Computed values

Q: What does SevenNet-0 (machine-learned potential) give for Cd₇HgSeTe₇ (space group Pmm2)?
A: The volume is 35.7 Å³ per atom.

Task: estimate the PET-OMat-S (machine-learned potential) result for BiP₂Sc₃ (space group P6₃/mmc) (uniaxial [0001] strain of -4.5%).
Answer: volume 20.8 Å³ per atom

Task: estimate the PBEsol result for Ir₂MnNiTa₂Zn₂ (space group P4̄m2).
Answer: volume 13.8 Å³ per atom

Q: What does r2SCAN give for Cs₂Na₂NiPdSe₄ (space group Pmm2)?
A: The volume is 28.7 Å³ per atom.

Q: What does LDA give for O₃SbSr (space group C2/m)?
A: The volume is 14.2 Å³ per atom.

Task: estimate the PBEsol result for HgMg₂Te₄Zn (space group P3m1).
Answer: volume 32.4 Å³ per atom

Task: estimate the HSE06 result for Cl₆CsV (space group R3̄m).
Answer: volume 32.2 Å³ per atom

Q: What does EAM (force field) give for hcp Cu (space group P6₃/mmc)?
A: The volume is 11.8 Å³ per atom.
In the lab, Cu (Fm-3m) shows a volume of 11.81 Å³/atom (diffraction).

Task: estimate the HSE06 result for ordered Si₀.₅Ge₀.₅O₂ (space group P2₁).
Answer: volume 15.4 Å³ per atom

Task: estimate the PBEsol result for Ca₂FeP₂Ru₃Si₂ (space group C2).
Answer: volume 15.6 Å³ per atom

Q: What does SevenNet-0 (machine-learned potential) give for Rh3Co13 (space group Cmm2) (-1% biaxial strain in the (010) plane)?
A: The volume is 11.3 Å³ per atom.

Q: What does AM05 give for Cd₂SSe₂Sn (space group P3̄m1)?
A: The volume is 23.1 Å³ per atom.

Task: estimate the r2SCAN result for GdH3 (space group P63/mmc) (+2% biaxial strain in the (0001) plane).
Answer: volume 10.4 Å³ per atom
In experiments on unstrained GdH3 (P-3c1), the volume is 10.13 Å³/atom (diffraction).

Task: estimate the r2SCAN result for Pd₂Si₂Sr (space group P4/nmm).
Answer: volume 18.5 Å³ per atom

Q: What does PET-OMat-S (machine-learned potential) give for Al₃CuRu (space group I4mm)?
A: The volume is 13.8 Å³ per atom.

Q: What does MS2 give for InMnTi₂ (space group P4/mmm) (under 8 GPa pressure)?
A: The volume is 15.0 Å³ per atom.

Task: estimate the PBEsol result for FeS₄Ti₂ (space group F4̄3m).
Answer: volume 17.2 Å³ per atom

Task: estimate the PBEsol result for Pd₇Pt₃ (space group Amm2).
Answer: volume 14.6 Å³ per atom

Q: What does PET-OMat-S (machine-learned potential) give for Cu₁₁Ir (space group P6̄2m)?
A: The volume is 12.1 Å³ per atom.

Task: estimate the HSE06 result for CdHgS2 (space group Pmc21).
Answer: volume 25.7 Å³ per atom

Q: What does PBEsol give for BFe (space group Cmcm) (uniaxial [010] strain of +1.5%)?
A: The volume is 7.8 Å³ per atom.
Experiment gives unstrained BFe (Pnma) a volume of 8.23 Å³/atom (300 K, diffraction).

Q: What does SevenNet-l3i5 (machine-learned potential) give for HfS₈Sn₂Zr (space group C2/m) ((001) in-plane biaxial strain of +2.4%)?
A: The volume is 25.1 Å³ per atom.

Task: estimate the PBE0 result for Mg₄RbSb₃ (space group P4/mmm) (uniaxial [001] strain of +1%).
Answer: volume 31.5 Å³ per atom

Q: What does PBEsol give for AlGa4NP4 (space group P1) (-2.4% biaxial strain in the (001) plane)?
A: The volume is 17.4 Å³ per atom.